First-principles data

HfZr3S8 [R-3m] by MACE-MPA-0 (machine-learned potential) (remark: without LO-TO splitting) -> top optical phonon 327 cm-1
Ga4AlAs5 [I-4m2] by PBE -> hole mass (harmonic mean over directions) 0.075 m_e
tetragonal NbWAl6 [P4/mmm, tetragonal], at 4 GPa by rev-vdW-DF2 -> volume 15 Å³/atom
hexagonal CsSr2AsCl2 [P-6m2, hexagonal], +2.25% shear deformation between [0001] and [1-100] by MACE-MPA-0 (machine-learned potential) -> lowest optical phonon at the zone centre (negative if imaginary) 22.47 cm⁻¹
monoclinic ZrTiCo2Si4 [Pm, monoclinic], +3% biaxial strain parallel to (100) by r2SCAN -> density of states within about 0.2 eV of the Fermi level 0.515 states/eV per atom, energy relative to the unstrained cell 22.50 meV/atom, mean in-plane stress, positive in tension 8.473 GPa
hcp Ni [P63/mmc] by PBEsol -> net moment 0.7 μB/atom; vs measured: Ni (fcc, Fm-3m): saturation moment per atom = 0.6 μB
tetragonal YScN2 [P4/mmm, tetragonal] by PBE -> lattice constant a 3.348 Å, lattice constant c 4.720 Å, density 5.082 g/cm³, mean distance to the nearest neighbour 2.360 Å
half-Heusler TiNiSn, (001)-plane biaxial strain: +2.25%, cell clamped out of plane by PBE -> mean distance to the nearest neighbour 2.615 Å, shortest distance from Ni to its first shell of neighbours 2.615 Å, longest distance from Ni to its first shell of neighbours 2.615 Å
monoclinic Sc2InAlN4 [C2/m, monoclinic], +3% shear deformation between [100] and [010] by PBE -> theoretical band gap 1.5 eV
BaPbTi2O6 [P4mm] by SevenNet-l3i5+D3(BJ) (machine-learned potential) -> energy of formation -2.8 eV/atom
orthorhombic CrCS [Pmn21, orthorhombic] by PBEsol -> volume 11 Å³/atom
B1 CdS, starting from the halite prototype by PBE+D3(BJ) -> volume 20 Å³/atom; vs measured: CdS (F-43m): volume = 24.81 Å³/atom (diffraction)
tetragonal SrNi2As2 [I4/mmm, tetragonal], +2% biaxial strain parallel to (001) by PBE -> density of states within about 0.2 eV of the Fermi level 0.560 states/eV per atom, energy relative to the unstrained cell 3.637 meV/atom, mean in-plane stress, positive in tension 2.000 GPa
KCaBi [P4/nmm] by PBEsol (remark: without LO-TO splitting) -> top optical phonon 190 cm-1
rhombohedral SrSc2HfO6 [R32, rhombohedral] by r2SCAN -> mean electron mass 0.56 m_e
tetragonal Cd2HgSSe2 [I-4m2, tetragonal] by SevenNet-l3i5 (machine-learned potential) -> volume 29 Å³/atom
tetragonal CsAgPb2Br6 [P4/mmm, tetragonal] by PBE (remark: doubtful: it includes the strain energy of another functional's geometry) -> energy of formation -0.9 eV/atom
monoclinic HfTiI8 [P2, monoclinic] by LDA -> theoretical band gap 0.9 eV
elpasolite Cs2LiYCl6 [Fm-3m, cubic], at 6 GPa by PBE (remark: without LO-TO splitting) -> top optical phonon 327 cm-1
Sn2PtSe6 [P-3m1], on the lattice of Sn2PtS6 by PBE+D3(BJ) -> mean distance to the nearest neighbour 2.603 Å, mean distance from the Se site to its 3 nearest neighbours 2.603 Å
SrCaHf2O6 [Cmmm] by r2SCAN+D3(BJ)-ATM -> volume 13 Å³/atom
tetragonal rutile SnO2 by PBEsol -> shear modulus (Hill average) 87.76 GPa, Young's modulus (Hill average) 228.2 GPa, elastic constant C11 228.6 GPa, elastic constant C12 161.2 GPa, elastic constant C13 142.7 GPa, elastic constant C33 402.5 GPa; vs measured: shear modulus = 101.8 GPa (rutile), Young's modulus = 233 GPa, C11 = 261.7 GPa (single crystal), C12 = 177.2 GPa (single crystal), C13 = 155.5 GPa (single crystal), C33 = 449.6 GPa (cassiterite (rutile structure), 298 K)
GaBN2 [R3m] by LDA -> elastic constant C13 119.3 GPa, elastic constant C33 684.2 GPa, elastic constant C44 138.3 GPa, Poisson's ratio (Hill average) 0.266, Vickers hardness (empirical estimate) 21.41 GPa, longitudinal speed of sound in a polycrystal 9.121 km/s
cubic Fe3RhN [Pm-3m, cubic] by r2SCAN -> net moment 1.9 μB/atom; vs measured: net moment = 1.66 μB/atom (from the saturation magnetisation)